{"compound": "AlBNAs", "space_group": "P3m1", "method": "rev-vdW-DF2", "volume [Å³ per atom]": 14.0}
{"compound": "SiO2", "space_group": "Fd-3m", "experiment": "volume = 15.04 Å³/atom (diffraction)", "method": "r2SCAN+D3(BJ)", "volume [Å³ per atom]": 17.1}
{"compound": "LaRu2P2", "space_group": "I4/mmm", "method": "DFT-PBEsol", "volume [Å³ per atom]": 17.1}
{"compound": "cubic Li2CuSb", "space_group": "Fm-3m", "method": "DFT-PBEsol", "volume [Å³ per atom]": 15.3}
{"compound": "hexagonal carborundum (SiC)", "space_group": "P-6m2", "experiment": "SiC (R3m): volume = 10.36 Å³/atom (diffraction)", "method": "PET-OMAD-S (machine-learned potential)", "volume [Å³ per atom]": 8.9}
{"compound": "triclinic bismuth antimonate (BiSbO4)", "space_group": "P-1", "system": "pressurized to 5 GPa", "experiment": "BiSbO4 (C2/c) at ambient pressure: volume = 12.86 Å³/atom (293 K, diffraction)", "method": "PET-MAD-S 1.6 (machine-learned potential)", "volume [Å³ per atom]": 13.0}
{"compound": "rhombohedral Sb2SSeTe", "space_group": "R3m", "method": "rVV10", "volume [Å³ per atom]": 28.9}
{"compound": "tetragonal LaRh2As2", "space_group": "P4/nmm", "method": "DFT-PBE", "volume [Å³ per atom]": 18.9}